DFT results

With MEAM (force field), we obtain for AlN (aluminum nitride) in P6₃/mmc (+0.75% uniaxial strain along [11-20]) an elastic strain energy of 0.662 meV/atom and a tension-positive uniaxial stress of 3.123 GPa.
With PBE, we obtain for CdZn5O6 in Cm (+2.4% biaxial strain in the (100) plane) a longest Cd bond length in the first coordination shell of 2.233 Å and an ε⊥ (normal to the (100) plane) of -2.572 %.
With HSE06@PBE, we obtain for 8H-zinc sulfide in P6₃mc (-1% biaxial strain in the (0001) plane) a calculated smallest valence-to-conduction band gap at the same k-point of 3.449 eV. As measured, unstrained ZnS (8H, P63mc) has a band gap of 3.83 eV.
Calculations on AgO4I in I-42m (+2% biaxial strain in the (001) plane, other dimensions held) with PBE+D3(BJ) (remark: doubtful: the gap is so narrow that the bands may be inverted) yield a directional harmonic mean hole mass ⟨1/mh*⟩⁻¹ of 1.972 m_e.
Calculations on CsCu₂Cl₃ in Cmcm (+1.5% biaxial strain in the (001) plane) with r²SCAN yield an elastic strain energy of 0.445 meV/atom and a mean in-plane normal stress in the tension-positive convention of 0.224 GPa.
Calculations on Rb₂IBr in P4/mmm with PBE+D3 yield an elastic modulus C33 of 29.20 GPa and an elastic modulus C44 of 4.45 GPa.
With HSE06@PBE, we obtain for Föppl-structure lithium peroxide (+0.5% uniaxial strain along [11-20]) a calculated band-gap energy of 4.42 eV. As measured, unstrained LiO (P63/mmc) has an optical gap of 3.0 eV (powder, 295 K, UV/Vis diffuse reflectance).
With r²SCAN, we obtain for InGaN2 in P-4m2 (+4.5% uniaxial strain along [001]) an average volume per atom of 13.6 Å³/atom.